compound; symmetry; system; functional; remark; result; measured
Ca2RhLiN; No. 123; -; r2SCAN; -; ΔE_f -0.5 eV/atom; -
calcium peroxide (CaO2); No. 15; under uniaxial strain of +1% in the [010] direction; SOGGA11; -; calculated VBM–CBM gap 3.4 eV; -
HfVInN; No. 164; -; PBEsol; -; mean atomic volume 15 Å3/atom; -
Ag4Cu; No. 139; -; BEEF-vdW; -; mean atomic volume 17 Å3/atom; -
TaRu5Si4; No. 123; -; PBEsol; -; bulk modulus 277 GPa; -
α-cristobalite germanium dioxide; No. 92; biaxial ε_∥ = -1.5%, (100) plane; r2SCAN; -; static ε_r 5; unstrained GeO2 (P42/mnm): static permittivity 14.5 (single crystal, in the basal plane, infrared reflectance)
ordered CaSn2Se2.5S0.5; No. 65; -; PBEsol; -; ΔE_f -1.0 eV/atom; -
N2H8AtCl; No. 216; -; r²SCAN+D4; -; electron effective mass m* 0.30 m_e; -
CdI2-type hafnium diselenide; -; under uniaxial strain of +1.6% in the [1-100] direction; PET-MAD-S 1.6+D3(BJ) (machine-learned potential); without LO-TO splitting; highest Γ-point phonon frequency 223 cm^-1; -
V3N; No. 182; -; optB88-vdW; -; N(E) within ~0.2 eV of E_F 1.146 states/eV per atom; -
Zr2FeZn; No. 123; -; PET-OMat-S (machine-learned potential); -; bulk modulus 111 GPa; -
ordered Cs0.75Rb0.25CN; No. 42; -; HSE06; -; calculated VBM–CBM gap 6.5 eV; -
AgAl2S3I; No. 8; -; DD-r²SCANH; -; calculated VBM–CBM gap 3.7 eV; -
HfInN2; P4/mmm; -; MACE-MPA-0 (machine-learned potential); -; mean atomic volume 12 Å3/atom; -
AlPSnS; No. 156; -; optB88-vdW; without LO-TO splitting; highest Γ-point phonon frequency 366 cm^-1; -
BaLuO6Cl; No. 149; -; TASK; doubtful; m_h* (harmonic average over directions) 4.025 m_e; -
Sc2ZrGaN; No. 123; -; MACE-MPA-0 (machine-learned potential); -; "elastic constant C44 85.57 GPa; VRH Poisson's ratio 0.215; longitudinal wave velocity of the polycrystalline aggregate 6.662 km s⁻¹; polycrystalline transverse sound velocity 4.012 km s⁻¹; Debye temperature from elastic wave velocities 514.2 K"; -
ZnIr2Sn2; P-3m1; -; HSE06; without LO-TO splitting; highest Γ-point phonon frequency 198 cm^-1; -
ordered Ga0.5Al0.5BN2; No. 6; (010) in-plane biaxial strain of +3%, no out-of-plane cell relaxation; r2SCAN; -; "strain-induced change in total energy 31.61 meV atom⁻¹; direction-averaged in-plane stress σ_ip (positive for tension) 19.70 GPa"; -
SnPtS3Se; No. 12; -; PET-OMAD-S (machine-learned potential); -; ΔE_f -0.4 eV/atom; -
BaSr2CaPd; No. 123; -; MACE-MPA-0 (machine-learned potential); without LO-TO splitting; highest Γ-point phonon frequency 170 cm^-1; -
Na3TaS4; P-43m; -; SOGGA; -; calculated minimum direct energy gap 3.401 eV; -
perovskite gadolinium scandate; -; -; MACE-MPA-0 (machine-learned potential); -; mean atomic volume 13 Å3/atom; volume 12.47 Å³/atom (diffraction)
Ga2STe2; No. 44; -; PET-OMAD-S (machine-learned potential); -; ΔE_f -0.4 eV/atom; -